Simulation summary

We ran DD-RSH-CAM on ZnPS<sub>3</sub> (No. 148) and found that its theoretical energy gap is 3.83 eV. Experiment gives ZnPS3 (C2/m) an optical gap of 3.4 eV.
We ran HSE06 hybrid DFT on Ba<sub>4</sub>As<sub>2</sub>HBr (No. 166) (+3% biaxial strain in the (0001) plane, other dimensions held) and found that its theoretical energy gap is 2.07 eV.
We ran mBEEF on Ta4Nb3 (R-3m) and found that its E<sub>form</sub> is 0.00 eV/atom.
When TiWN<sub>2</sub> (No. 25) is calculated with DFT (PBEsol), the E<sub>form</sub> is -1.25 eV/atom.
We ran r2SCAN meta-GGA on NiPd<sub>5</sub>GeSi<sub>2</sub> (No. 38) and found that its electron-phonon mass enhancement parameter λ is 0.300 and its electron MFP at 300 K is 10.41 nm.
We ran HISS on In<sub>2</sub>Ga<sub>2</sub>STe<sub>3</sub> (No. 156) (+3% biaxial strain in the (0001) plane) and found that its theoretical smallest valence-to-conduction band gap at the same k-point is 0.822 eV.
When Pd<sub>2</sub>NiSi<sub>6</sub> (No. 164) is calculated with mBEEF, the D(E) averaged from about 0.2 eV below to about 0.2 eV above E<sub>F</sub> is 0.298 states/eV per atom.
We ran DFT (PBEsol) on In3AlAs2P2 (Fmm2) and found that its Hill-averaged shear modulus G<sub>H</sub> is 32.12 GPa, its E<sub>Hill</sub> is 82.77 GPa, its ν (Hill average) is 0.289, its H<sub>V</sub> (empirical estimate) is 4.850 GPa and its longitudinal wave velocity of the polycrystalline aggregate is 4.756 km/s.
We ran r2SCAN+SOC on SrIn4 (I4/mmm) and found that its D(E) averaged from about 0.2 eV below to about 0.2 eV above E<sub>F</sub> is 0.229 states/eV per atom.
When CaAu<sub>2</sub>AgZn<sub>2</sub> (No. 164) (-1% biaxial strain in the (0001) plane) is calculated with DFT (PBEsol), the atomic volume is 18.4 Å^3/atom.
We ran AM05 on ZrTiPt (P4/nmm) and found that its E<sub>form</sub> is -0.69 eV/atom.
We ran r2SCAN+D3(BJ) on ZrTi<sub>2</sub>Se<sub>6</sub> (No. 164) (remark: without LO-TO splitting) and found that its maximum zone-center phonon frequency (no LO-TO splitting) is 299 cm^-1.
When MgHg2Te3 (Cmc21) is calculated with HSE06 hybrid DFT (remark: without LO-TO splitting), the maximum zone-center phonon frequency (no LO-TO splitting) is 246 cm^-1.
When Mg<sub>4</sub>SO<sub>3</sub> (No. 38) is calculated with r2SCAN+D3(BJ), the Γ-point frequency of the computational cell's topmost phonon branch is 608.1 cm^-1 and the MgS–MgO mixing energy (P42/mnm endmembers as reference) is 121.6 meV per atom.
When BaHgSe<sub>2</sub> (No. 38) (-1% uniaxial strain along [100]) is calculated with PET-MAD-S 1.6 (machine-learned potential), the E(ε) − E(0) is 0.480 meV per atom and the uniaxial tensile stress (negative in compression) is -0.481 GPa.
When orthorhombic copper germanium selenide (No. 44) (-1% biaxial strain in the (001) plane) is calculated with r2SCAN meta-GGA, the D(E) averaged from about 0.2 eV below to about 0.2 eV above E<sub>F</sub> is 0.118 states/eV per atom, the E(ε) − E(0) is 1.057 meV per atom and the direction-averaged in-plane stress σ<sub>ip</sub> (positive for tension) is -0.799 GPa.
When ZrRu6Si4 (P-6m2) is calculated with DFT (PBEsol), the lowest optical phonon frequency at Γ (imaginary shown as negative) is 98.28 cm^-1.
We ran r2SCAN meta-GGA on Fe<sub>2</sub>Co (No. 139) (at 12 GPa) and found that its lowest optical phonon frequency at Γ (imaginary shown as negative) is 268.6 cm^-1.
When MgY<sub>2</sub>SiO<sub>6</sub> (No. 87) is calculated with r2SCAN meta-GGA, the electron effective mass is 0.65 m0.
We ran r2SCAN0 on CsPbSbBr<sub>6</sub> (No. 149) and found that its theoretical energy gap is 4.38 eV.
When Ba<sub>2</sub>Mg<sub>2</sub>Sb<sub>2</sub>O (No. 194) is calculated with DFT (PBEsol), the lowest optical phonon frequency at Γ (imaginary shown as negative) is 41.14 cm^-1, the orientation-averaged phonon thermal conductivity at 300 K is 2.956 W m⁻¹ K⁻¹, the κ<sub>L</sub> perpendicular to c at 300 K is 3.183 W m⁻¹ K⁻¹, the c-axis lattice thermal conductivity at 300 K is 2.503 W m⁻¹ K⁻¹ and the average κ<sub>L</sub> at 300 K (isotopically pure) is 2.986 W m⁻¹ K⁻¹.
When ZnHg<sub>3</sub>S<sub>4</sub> (No. 38) is calculated with r2SCAN meta-GGA, the mass density is 6.484 g/cm³, the average nearest-neighbor distance is 2.440 Å, the length of lattice vector a is 4.102 Å, the b-axis lattice constant is 10.19 Å, the c-axis lattice parameter is 9.747 Å and the average distance from Zn to its 4 nearest neighbors is 2.379 Å.
We ran MACE-MPA-0 (machine-learned potential) on TiPdZn2 (Pmmn) and found that its lowest optical phonon frequency at Γ (imaginary shown as negative) is 79.49 cm^-1.
We ran OFR2 on Hf<sub>2</sub>CrN<sub>3</sub> (No. 71) (+0.75% biaxial strain in the (001) plane) and found that its D(E) averaged from about 0.2 eV below to about 0.2 eV above E<sub>F</sub> is 0.271 states/eV per atom, its spin polarisation of the electronic states near the Fermi level is -22.18 % and its largest local spin magnetic moment μ<sub>spin</sub> is 2.683 μB.
When CsKOsO<sub>4</sub> (No. 82) is calculated with r2SCAN meta-GGA, the E<sub>form</sub> is -1.49 eV/atom.
When PbHfO3 (R3m) (at 5 GPa) is calculated with SCAN, the atomic volume is 13.7 Å^3/atom. Measurements on PbHfO3 (Pbam) at ambient pressure find a volume of 14.12 Å³/atom (diffraction).
When Co<sub>3</sub>PdMn<sub>4</sub> (No. 229) is calculated with DFT (PBEsol), the E<sub>form</sub> is 0.09 eV/atom.
We ran PET-OMAD-S (machine-learned potential) on Zr4Ti4SiGe3 (I4mm) and found that its Hill-averaged shear modulus G<sub>H</sub> is 53.21 GPa, its E<sub>Hill</sub> is 138.9 GPa, its Γ-point frequency of the computational cell's topmost phonon branch is 333.7 cm^-1, its ZrTiSi–ZrTiGe mixing energy (P4/nmm endmembers as reference) is -0.043 meV per atom, its ν (Hill average) is 0.305 and its longitudinal wave velocity of the polycrystalline aggregate is 5.478 km/s.
We ran PET-OMat-S (machine-learned potential) on CdHg<sub>2</sub>Zn<sub>2</sub>Se<sub>5</sub> (No. 119) (+2% biaxial strain in the (001) plane) (remark: without LO-TO splitting) and found that its maximum zone-center phonon frequency (no LO-TO splitting) is 194 cm^-1.
When SnSiGe<sub>2</sub> (No. 115) (-1.5% biaxial strain in the (001) plane) is calculated with HSE06 hybrid DFT, the theoretical smallest valence-to-conduction band gap at the same k-point is 0.821 eV.
When diruthenium trioxide (Ru<sub>2</sub>O<sub>3</sub>) (No. 15) (on the lattice of Nb2O3) is calculated with PBEsol+DMFT, the highest long-lived on-site d-electron moment in the paramagnetic (PM) phase is 0.267 μB, the largest instantaneous d-electron local moment is 1.486 μB and the mass enhancement m*/m is 1.337.
We ran DFT-LDA on Mg<sub>3</sub>BeS<sub>2</sub>Se<sub>2</sub> (No. 160) and found that its elastic Debye temperature θ<sub>D</sub> is 287.6 K.